compound	space group	system	measured	method	result
Heusler Pd2LiGe	Fm-3m, cubic	-	a = 6.008 Å (Heusler L21, 300 K, powder XRD)	r2SCAN	lattice constant a 6.027 Å; mass density 8.873 g/cm^3; average nearest-neighbor distance 2.610 Å
HfZrO4	Cmmm	+1% biaxial strain in the (001) plane	-	PBE	lattice constant a 6.965 Å; lattice constant b 6.980 Å; c-axis length 3.225 Å; mass density 7.067 g/cm^3; average nearest-neighbor distance 2.108 Å; shortest Hf–neighbor distance in the first coordination shell 2.101 Å
SrCaRu2O6	Imm2	+1% uniaxial strain along [100]	-	PBEsol	lattice constant a 5.514 Å; lattice constant b 7.685 Å; c-axis length 5.508 Å; mass density 6.059 g/cm^3; average nearest-neighbor distance 2.052 Å; shortest O–neighbor distance in the first coordination shell 1.962 Å
L11 CuPt	-	at 9 GPa	CuPt (hongshiite, R-3m) at ambient pressure: density 15.63 g/cm³; CuPt (L1_1 (rhombohedral, ordered), R-3m) at ambient pressure: a = 2.7, c = 12.9 Å	PBEsol	lattice constant a 2.666 Å; c-axis length 12.60 Å; mass density 16.61 g/cm^3; average nearest-neighbor distance 2.604 Å; shortest Pt–neighbor distance in the first coordination shell 2.604 Å; maximum distance from Pt to its first-shell neighbors 2.666 Å
AlMn2O4	Imma, orthorhombic	-	-	PBE	lattice constant a 6.071 Å; lattice constant b 6.072 Å; c-axis length 8.059 Å; mass density 4.491 g/cm^3; average nearest-neighbor distance 1.866 Å
GeSc2Te4	I-4m2	at 4 GPa	-	LDA	lattice constant a 5.661 Å; c-axis length 11.19 Å; mass density 6.231 g/cm^3; average nearest-neighbor distance 2.806 Å
ferroelectric orthorhombic ZrO2	-	-	a = 5.26, b = 5.068, c = 5.077 Å (diffraction, on the paper's own axes); ZrO2 (phase not stated): density 5.76 g/cm³	PBE	lattice constant a 5.309 Å; lattice constant b 5.085 Å; c-axis length 5.114 Å; mass density 5.928 g/cm^3; average nearest-neighbor distance 2.070 Å
CuCo	P63/mmc, hexagonal	+1.5% biaxial strain in the (0001) plane	-	PBEsol	lattice constant a 2.500 Å; c-axis length 8.262 Å; mass density 9.098 g/cm^3; average nearest-neighbor distance 2.500 Å; shortest Cu–neighbor distance in the first coordination shell 2.500 Å; maximum distance from Cu to its first-shell neighbors 2.520 Å
AuScH2F2	R3m, rhombohedral	-	-	rev-vdW-DF2	lattice constant a 3.311 Å; c-axis length 25.77 Å; mass density 5.741 g/cm^3; average nearest-neighbor distance 1.932 Å
AlGa5N6	Cm, monoclinic	-3.6% uniaxial strain along [010]	-	PBE	lattice constant a 11.88 Å; lattice constant b 3.088 Å; c-axis length 7.673 Å; mass density 5.610 g/cm^3; average nearest-neighbor distance 1.931 Å; shortest N–neighbor distance in the first coordination shell 1.899 Å
Mo2WTa	P2/m, monoclinic	+2% biaxial strain in the (001) plane	-	r2SCAN	lattice constant a 2.830 Å; lattice constant b 4.579 Å; c-axis length 5.216 Å; mass density 13.91 g/cm^3; average nearest-neighbor distance 2.728 Å; shortest Mo–neighbor distance in the first coordination shell 2.727 Å
Pd2Se3S	P21, monoclinic	-	-	rev-vdW-DF2	lattice constant a 5.885 Å; lattice constant b 5.788 Å; c-axis length 7.263 Å; mass density 6.468 g/cm^3; average nearest-neighbor distance 2.373 Å; angle β between the conventional lattice vectors a and c 90.74 degrees